{"formula": "trigonal AlNiCuF6", "sg": "P-31c", "xc": "r2SCAN+U", "calculated minimum direct band gap [eV]": 1.04}
{"formula": "tetragonal YbCa2SrSb2O", "sg": "I4mm", "xc": "HSE06 hybrid DFT", "calculated minimum direct band gap [eV]": 1.26, "calculated SOC-corrected band gap [eV]": 0.84, "calculated Eg^dir (with SOC) [eV]": 0.88}
{"formula": "orthorhombic ZnCaSrP2", "sg": "Cmc21", "xc": "HSE06 hybrid DFT", "calculated minimum direct band gap [eV]": 1.61, "calculated SOC-corrected band gap [eV]": 0.99}
{"formula": "Al2Si2O5(OH)4", "sg": "P1", "xc": "HSE06 hybrid DFT", "calculated minimum direct band gap [eV]": 7.17, "calculated SOC-corrected band gap [eV]": 7.07}
{"formula": "cubic PdHgTl2F6", "sg": "Fm-3m", "xc": "HSE06 hybrid DFT", "calculated minimum direct band gap [eV]": 2.65}
{"formula": "trigonal MoW2Te4Se2", "sg": "P3m1", "xc": "HSE06 hybrid DFT", "calculated minimum direct band gap [eV]": 0.74, "calculated SOC-corrected band gap [eV]": 0.41, "calculated Eg^dir (with SOC) [eV]": 0.41}
{"formula": "triclinic C34H26Co2N8O10", "sg": "P-1", "xc": "HSE06 hybrid DFT", "calculated minimum direct band gap [eV]": 3.96}
{"formula": "perovskite LuCeO3", "xc": "HSE06 hybrid DFT", "calculated minimum direct band gap [eV]": 4.07}
{"formula": "CsRbAs2S4", "sg": "C2", "xc": "HSE06 hybrid DFT", "calculated minimum direct band gap [eV]": 2.77, "calculated SOC-corrected band gap [eV]": 2.72}
{"formula": "rhombohedral Fe6ZnBaO11", "sg": "R-3m", "xc": "HSE06 hybrid DFT", "calculated minimum direct band gap [eV]": 3.08}
{"formula": "CsLaHgI6", "sg": "C2", "xc": "r2SCAN+rVV10", "calculated minimum direct band gap [eV]": 2.34, "calculated SOC-corrected band gap [eV]": 2.10}
{"formula": "M′-TaSmO4", "xc": "HSE06 hybrid DFT", "remark": "4f levels left out", "calculated minimum direct band gap [eV]": 6.04, "calculated SOC-corrected band gap [eV]": 5.58, "calculated Eg^dir (with SOC) [eV]": 5.99, "experimental value": "TaSmO4 (C2/c): optical gap 3.68 eV (diffuse reflectance)"}
{"formula": "monoclinic ZrLaOSe2", "sg": "C2/m", "xc": "HSE06 hybrid DFT", "calculated minimum direct band gap [eV]": 0.65}
{"formula": "tetragonal AmK2P4O12", "sg": "I-4", "xc": "HSE06 hybrid DFT", "calculated minimum direct band gap [eV]": 2.03}
{"formula": "rhombohedral Zr3Na4S8", "sg": "R-3m", "xc": "HSE06 hybrid DFT", "calculated minimum direct band gap [eV]": 2.06, "calculated SOC-corrected band gap [eV]": 2.02}
{"formula": "monoclinic Nb2PuO8", "sg": "C2/m", "xc": "HSE06 hybrid DFT", "calculated minimum direct band gap [eV]": 3.23}
{"formula": "monoclinic InSb2Se", "sg": "C2/m", "xc": "HSE06 hybrid DFT", "calculated minimum direct band gap [eV]": 0.82, "calculated SOC-corrected band gap [eV]": 0.17, "calculated Eg^dir (with SOC) [eV]": 0.75}
{"formula": "monoclinic TmPm2Na3Se6", "sg": "C2/m", "xc": "HSE06 hybrid DFT", "remark": "4f levels left out", "calculated minimum direct band gap [eV]": 3.01}
{"formula": "C16H13BrN4O4S", "sg": "P-1", "xc": "r2SCAN+rVV10", "calculated minimum direct band gap [eV]": 1.73}
{"formula": "Sr4Si2O7F2", "sg": "P21/c", "xc": "HSE06 hybrid DFT", "calculated minimum direct band gap [eV]": 6.13, "calculated SOC-corrected band gap [eV]": 6.08}
{"formula": "orthorhombic CuZnO5As", "sg": "Pnnm", "xc": "HSE06 hybrid DFT", "calculated minimum direct band gap [eV]": 2.17, "calculated SOC-corrected band gap [eV]": 2.12}
{"formula": "triclinic TiCa4N4", "sg": "P-1", "xc": "GW (G₀W₀@r2SCAN)", "calculated minimum direct band gap [eV]": 2.75, "Z_VBM": 0.74, "QP weight at the CBM": 0.79}
{"formula": "β-K2Te2", "sg": "P63/mmc", "xc": "GW (G₀W₀@r2SCAN)", "calculated minimum direct band gap [eV]": 2.25, "Z_VBM": 0.75, "QP weight at the CBM": 0.76, "calculated SOC-corrected band gap [eV]": 2.01, "calculated Eg^dir (with SOC) [eV]": 2.01}
{"formula": "monoclinic SiO2", "sg": "P2/c", "xc": "HSE06 hybrid DFT", "calculated minimum direct band gap [eV]": 7.54, "calculated SOC-corrected band gap [eV]": 7.50, "experimental value": "SiO2 (P3221): optical gap 8.5 eV (the onset of absorption, not the exciton's peak, at 80 K, by optical absorption, on a single crystal); SiO2 (P42/mnm): optical gap 8.75 eV (single crystal, 290 K, optical absorption threshold)"}